Simulation summary

HSE06 hybrid DFT predicts that Zn16Hf15MoO48 (space group P1) has a theoretical band gap of 2.14 eV.

Experiment gives Ba2YTaO6 (Fm-3m) a band gap of 4.6 eV (powder, diffuse reflectance). HSE06 hybrid DFT predicts that barium yttrium tantalate (Ba2YTaO6) (space group #87) has a theoretical least direct gap of 5.08 eV and a theoretical band gap with spin-orbit coupling of 5.02 eV.

r2SCAN meta-GGA predicts that Fe2Zn (space group #164) has a volume of 12.5 Å³/atom.

HSE06 hybrid DFT predicts that SrHf4N6 (space group #63) has a theoretical band gap of 1.39 eV.

r2SCAN+U gives GdMnO3 (space group Pnma) a shear modulus of 75 GPa and a Young's modulus of 196 GPa.

HSE06 hybrid DFT gives RbLaSe4 (space group P4/nbm) a theoretical least direct gap of 2.25 eV and a theoretical band gap with spin-orbit coupling of 1.58 eV.

HSE06 hybrid DFT gives Zn2MnTa2O8 (space group #15) a magnetic moment of 0.00 μB/atom.

DFT (PBEsol) gives Zr27VTe26 (space group #187) a bulk modulus of 104 GPa.

r2SCAN meta-GGA predicts that Cu16Ga15OsSe24S8 (space group #1) has a formation energy of -0.55 eV/atom.

r2SCAN+rVV10 predicts that Na2Cu(C3H2O3N3)4·6H2O (space group #2) has a formation energy of -0.86 eV/atom.

r2SCAN meta-GGA gives CuRh2O4 (space group I41/amd) a bulk modulus of 176 GPa.

r2SCAN+D4 predicts that ScSbSe3 (space group #160) has a volume of 25.6 Å³/atom.